LAK run on monoclinic TiGeO₄ (#14) finished: electron effective mass = 1.29 m_e
DFT (r2SCAN) run on cubic K3Bi (Fm-3m) finished: volume per atom = 39.9 A^3/atom [experiment: K3Bi (P63/mmc): volume 45.17 Å³/atom (diffraction)]
DFT (r2SCAN) run on anatase-type SnO2 (I41/amd) finished: calculated Eg^dir = 2.744 eV [experiment: SnO2 (rutile, P42/mnm): band gap 3.7 eV]
SCAN run on InTe, sheet, on the lattice of InSe finished: conduction band minimum below the vacuum level = 3.82 eV
DFT (LDA) run on tetragonal TaRbCs₂O₈ (#121) (remark: doubtful) finished: directionally averaged hole effective mass (harmonic mean) = 5.657 m_e
rev-vdW-DF2 run on Li2AgIn (F-43m) finished: density of states N(E) averaged over approximately EF ± 0.2 eV = 0.326 states/eV per atom, average vF = 10.32 10⁵ m/s, Hill-averaged shear modulus GH = 18.58 GPa, VRH-averaged elastic modulus E = 49.03 GPa, C11 = 53.51 GPa, C12 = 41.09 GPa
DFT-PBE run on orthorhombic GePbCSn (#25) finished: density of states N(E) averaged over approximately EF ± 0.2 eV = 0.374 states/eV per atom, average vF = 6.088 10⁵ m/s
DFT-PBE run on tetragonal VTa₃S₁₀ (#99), on the lattice of Ta3NbS10 finished: density of states N(E) averaged over approximately EF ± 0.4 eV = 0.465 states/eV per atom, electron spin polarization in an energy window around EF = 28.61 %, maximum atom-resolved spin moment = 1.038 Bohr magnetons
MACE-MPA-0 (machine-learned potential) run on monoclinic FeMn₃P₄ (#6), +1.5% biaxial strain in the (010) plane finished: volume per atom = 11.5 A^3/atom
MACE-MPA-0 (machine-learned potential) run on orthorhombic WTiO₅ (#31) finished: bulk modulus K = 146 GPa
GFN1-xTB (tight binding) run on hexagonal NbW₃S₈ (#187) finished: lowest Γ-point phonon frequency excluding acoustic modes (imaginary reported as negative) = 12.26 1/cm
DFT-PBE run on trigonal Al₃As₂Sb (#156), -4.5% biaxial strain in the (11-20) plane finished: volume per atom = 24.2 A^3/atom
DFT-PBE run on trigonal Pb₂GeSe₃ (#164), +1.2% shear strain between [0001] and [1-100] finished: E_strained − E_unstrained = 0.551 meV atom⁻¹, shearing stress (τ) = 0.535 GPa
DFT-PBE run on InGaAsSb (Cm) finished: cell length a = 16.30 angstrom, length of lattice vector b = 4.364 angstrom, lattice constant c = 10.45 angstrom, D_calc = 5.309 g/cm3, mean nearest-neighbour (NN) spacing = 2.612 angstrom, β angle of the conventional unit cell = 105.8 deg
PET-OMat-S (machine-learned potential) run on monoclinic ordered Ge₁.₅Sn₁.₅N₄ (#6) finished: lowest Γ-point phonon frequency excluding acoustic modes (imaginary reported as negative) = -118.0 1/cm
hybrid DFT (HSE06) run on SnSe, 2D sheet, on the lattice of PbSe finished: calculated Eg^dir = 1.388 eV